Ni3AgCu2Sn2 (Cmmm, No. 65), (100) plane strained biaxially by -0.8%
functional: PBE
computed band gap E_g: 0.00 eV

ordered PtNi3Ge0.5Si3.5 (Pm, No. 6)
functional: r²SCAN
computed band gap E_g: 0.00 eV

RuBr3 (ruthenium(III) bromide) (P6_3/mcm, No. 193), (0001) plane strained biaxially by +2.4%
functional: optB88-vdW
computed band gap E_g: 0.00 eV

H4MnO2BrCl (Cm, No. 8), uniaxially strained by +1.5% along [010]
functional: PBE
computed band gap E_g: 1.98 eV

layered hexagonal aluminum nitride
functional: PBEsol0
computed band gap E_g: 5.59 eV
measured: AlN (phase not stated): band gap 5.9 eV (298 K, listed as indirect)

NaCl (table salt)
functional: GW (G0W0 from PBE)
computed band gap E_g: 8.21 eV
measured: band gap 8.8 eV (cubic)

zabuyelite (Li2CO3) (C2/c), +2.4% biaxial strain in the (001) plane, other dimensions held
functional: mBJ
computed band gap E_g: 7.53 eV
measured: unstrained Li2CO3 (C2/c): optical gap 7.5 eV (roughly, between 7.1 and 7.6 eV by the onset's assumed shape, at 295 K, by reflection electron energy loss spectroscopy)

titania-II (Pbcn, No. 60)
functional: HSEsol
computed band gap E_g: 4.07 eV
measured: TiO2 (Pbcn): band gap 3.18 eV (powder, nanostructure, valence-loss EELS and UV-VIS diffuse reflectance)